DFT results

Compound & Symmetry & Functional & Formation energy per atom [eV per atom] & measured \\
\hline
Ag3PTe2S2 & Pc & PET-OMat-S (machine-learned potential) & -0.09 & - \\
D024 ZrPd$_{3}$ & P6$_{3}$/mmc, hexagonal & r2SCAN & -0.86 & formation enthalpy = -337.6 kJ/mol, or -0.8747 eV/atom (powder, direct synthesis calorimetry) \\